Calculated properties

Na2CN2 (space group No. 12) (+2% (001) biaxial strain) was studied in hybrid DFT (HSE06), where its cell parameter a equals 5.113 Å, its unit-cell edge length b equals 5.087 Å, its unit cell dimension c equals 5.482 Å, its density equals 2.129 g/cc, its average nearest-neighbor distance equals 1.697 Å and its distance from nitrogen to the closest atom in its first coordination shell equals 1.232 Å.
Within MACE-MPA-0 (machine-learned potential), B7NP6 (space group No. 160) is found to have a volume per atom of 10.8 A^3/atom.
stannite-type CuMn2InSe4 (+0.5% [110] uniaxial strain) was studied in DFT (r2SCAN), where its electron effective mass equals 0.23 m_e.
CuNCO (space group No. 8) (under uniaxial strain of +3.6% in the [010] direction, other dimensions fixed) was studied in r2SCANh, where its theoretical band-gap energy equals 3.41 eV.
Within HSE12s, Nb8Re (space group I4/mmm) is found to have a theoretical band-gap energy of 0.00 eV.
YbPt5 (space group No. 8) (-2% (001) biaxial strain) was studied in DFT (PBEsol), where its volume per atom equals 16.5 A^3/atom.
Ga6AlPSb6 (space group No. 44) was studied in PET-OMAD-S (machine-learned potential), where its bulk modulus B equals 52 GPa.
Experiment gives KAlO2 (Pbca) a volume of 14.35 Å³/atom (diffraction). orthorhombic KAlO2 was studied in r2SCAN+rVV10, where its volume per atom equals 14.1 A^3/atom.
Within PET-OMat-S (machine-learned potential), Rb3NaAg2Bi2 (space group No. 6) is found to have an E_f of -0.28 eV/atom.
Within GW (G₀W₀@HSE06), Zn2HfSe4 (space group No. 121) is found to have a theoretical band-gap energy of 2.85 eV.
SnHg3S4 (space group No. 38) was studied in DFT (r2SCAN) (remark: doubtful: it includes the strain energy of another functional's geometry), where its E_f equals -0.15 eV/atom.
RuCuZn2 (space group No. 225) was studied in DFT (r2SCAN), where its cell parameter a equals 5.917 Å, its density equals 9.470 g/cc and its average nearest-neighbor distance equals 2.562 Å.